With PET-OMat-S (machine-learned potential), we obtain for Ba₂Ga₃Si (space group P6/mmm) a min. optical phonon freq. at Γ (imag. as negative) of 62.11 1/cm. Calculations on Sb₃AsO₄F₄ (space group P1) with r2SCAN+D3(BJ)-ATM yield a mean atomic volume of 17.1 A^3/atom. Calculations on SrZrSi₂O₇ (space group C2) (-1% biaxial strain parallel to (001)) with DFT (r2SCAN) yield a low-frequency dielectric constant of 11.1. Calculations on Hf2TiSe6 (space group P-3m1) with HSE06+D3(BJ) (remark: without LO-TO splitting) yield a maximum zone-center phonon frequency (no LO-TO splitting) of 311 1/cm. With DD-r2SCANH, we obtain for GaAsO₄ (space group I4̄) (using the AlAsO₄ cell parameters) a calculated minimum vertical band gap of 8.290 eV. Calculations on Hf₂Ag (space group I4/mmm) with DFT (PBEsol) yield a DOS near EF (about ±0.2 eV) of 0.419 states/eV per atom, a Fermi velocity averaged over the Fermi surface of 4.684 10⁵ m/s, an isotropically averaged Drude plasma energy of 3.720 eV, a Drude ħω_p (ab-plane component) of 3.668 eV, a Drude plasma frequency for light polarized along c of 3.822 eV and an orientation-averaged ρλ product of 18.93 10⁻¹⁶ Ω m². With DFT (r2SCAN), we obtain for La₂PtZn (space group Amm2) an electron-phonon coupling constant λ of 0.635 and an electron mean free path (EMFP) at 300 K of 3.110 nm. Calculations on Y₂AgSn (space group Fm3̄m) with DFT (r2SCAN) yield a DOS near EF (about ±0.2 eV) of 0.858 states/eV per atom, a Fermi velocity averaged over the Fermi surface of 2.699 10⁵ m/s, an isotropically averaged Drude plasma energy of 3.042 eV and an orientation-averaged ρλ product of 21.08 10⁻¹⁶ Ω m². Calculations on Fe₈Co₂GaSn (space group I4/mmm) with DFT (r2SCAN) yield a mean atomic volume of 12.5 A^3/atom. With DFT (LDA), we obtain for ScWF6 (space group Fm-3m) a DOS near EF (about ±0.2 eV) of 1.286 states/eV per atom. With OFR2, we obtain for ZrTiAu (space group Imma) (using the ZrTiIr cell parameters) a DOS near EF (about ±0.2 eV) of 1.325 states/eV per atom. With optB88-vdW, we obtain for Ba2Pd2SiGe5 (space group Amm2) (+3.6% shear strain between [010] and [100]) (remark: doubtful) an E_strain of 1.872 meV atom⁻¹. With DFT (r2SCAN), we obtain for Hg₂Zn₂Se₃Te (space group Cm) (remark: without LO-TO splitting) a maximum zone-center phonon frequency (no LO-TO splitting) of 210 1/cm. Calculations on CaCuO2 (space group P4/mmm) (+0.8% biaxial strain in the (110) plane) with optB86b-vdW yield a mean atomic volume of 11.8 A^3/atom. With hybrid DFT (HSE06), we obtain for BaSnF₆ (space group R3̄) a calculated minimum vertical band gap of 7.719 eV. With DFT (PBEsol), we obtain for Ir4Sb3AsTe4 (space group Cm) a DOS near EF (about ±0.4 eV) of 0.090 states/eV per atom, an isotropic shear modulus μ (Hill approximation) of 73.47 GPa, a polycrystalline Young's modulus (Hill) of 186.4 GPa, a frequency of the highest optical mode at Γ in the computed cell of 238.9 1/cm, a formation energy referenced to the Pmn21 phases of IrAsTe and IrSbTe of 14.36 meV atom⁻¹ and a Poisson's ratio from the Hill-averaged bulk and shear moduli of 0.268. With DFT (r2SCAN), we obtain for Cd₄Zn₃S₅Te₂ (space group R3m) (remark: without LO-TO splitting) a maximum zone-center phonon frequency (no LO-TO splitting) of 326 1/cm. When unstrained SrCl2 (Fm-3m) is measured, the thermal conductivity is 2.2074 W/(m K) (ceramic, 299.01 K, 99% dense, hot pressed with 3 vol% TiO2, corrected for radiation and TiO2, radial heat flow), the thermal conductivity is 2.2074 W/(m K) (ceramic, 299.01 K, hot pressed with 3 vol% TiO2, corrected for TiO2 and radiation, radial heat flow) and the thermal conductivity is 2.3 W/(m K) (300 K). With DFT (PBEsol), we obtain for fluorite-type SrCl₂ (space group Fm3̄m) (-3% biaxial strain parallel to (001)) a min. optical phonon freq. at Γ (imag. as negative) of 155.6 1/cm, a Tr(κL)/3 at 300 K of 3.856 W/(m K), a basal-plane (⊥ c) lattice thermal conductivity at T = 300 K of 3.972 W/(m K), a κph ∥ c at 300 K of 3.624 W/(m K) and a mean κ_lat of the monoisotopic crystal at T = 300 K of 3.893 W/(m K). With rev-vdW-DF2, we obtain for CsKCd₂Cl₄Br₂ (space group I4/mmm) (remark: doubtful: the cell and its end members may not have kept one structure) a formation energy referenced to the P4/mmm phases of CsCdCl₂Br and KCdCl₂Br of 1.778 meV atom⁻¹. Calculations on La₂Si₂Te (space group R3̄m) with hybrid DFT (HSE06) yield a compression modulus of 68 GPa. Calculations on Sr₄HfPbO₈ (space group P2/m) (shear strain of +4.5% between the [001] and [010] directions) with DFT (PBEsol) yield a min. optical phonon freq. at Γ (imag. as negative) of 34.53 1/cm, a mean clamped-ion dielectric constant of 4.358 and a polarization-averaged long-wavelength refractive index of 2.087. With WC, we obtain for VFeIrPt (space group Pmmm) (remark: doubtful: it includes the strain energy of another functional's geometry) a ΔHf of -0.39 eV/atom. Calculations on Ag₂TeS₃ (space group Cc) with DFT (PBEsol) yield a ΔHf of -0.05 eV/atom. Calculations on Hf₂Pd₃Ag (space group P4mm) (uniaxial [001] strain of +1%, laterally clamped) with hybrid DFT (HSE06) yield a calculated band gap of 0.00 eV. With CHGNet 0.3.0 (machine-learned potential), we obtain for Na2GeN2 (space group I4/mmm) (+0.75% biaxial strain in the (100) plane) a mean atomic volume of 15.7 A^3/atom. Calculations on Sr₂ZnSi₃ (space group Cm) with HSE03 yield a calculated band gap of 0.00 eV. Calculations on SrLaNO (space group R3m) with DFT (PBEsol) yield a polarization-averaged long-wavelength refractive index of 2.479. With PBEsol+D3(BJ), we obtain for Rb₂SeF₄Br₂ (space group I4/mmm) (remark: doubtful: it includes the strain energy of another functional's geometry) a ΔHf of -1.95 eV/atom. Calculations on BaMnAs (space group P4/nmm) (using the BaMnP cell parameters) with HSEsol yield a magnetic moment of 1.30 Bohr magnetons per atom. With PET-OMat-S (machine-learned potential), we obtain for MoIr₂CuAl₄ (space group P4mm) an isotropic shear modulus μ (Hill approximation) of 73.00 GPa, a polycrystalline Young's modulus (Hill) of 192.2 GPa, an elastic stiffness constant C11 of 255.2 GPa, an elastic stiffness constant C12 of 143.4 GPa, an elastic stiffness constant C13 of 145.1 GPa and an elastic stiffness constant C33 of 205.5 GPa. With hybrid DFT (HSE06), we obtain for Ni₂TaAl₃ (space group Cmmm) (using the Ti₂TaAl₃ cell parameters) a DOS near EF (about ±0.2 eV) of 0.440 states/eV per atom. With DFT (r2SCAN), we obtain for Mg2Zn3S3Te2 (space group R3m) (+1% uniaxial strain along [1-100]) (remark: without LO-TO splitting) a maximum zone-center phonon frequency (no LO-TO splitting) of 365 1/cm.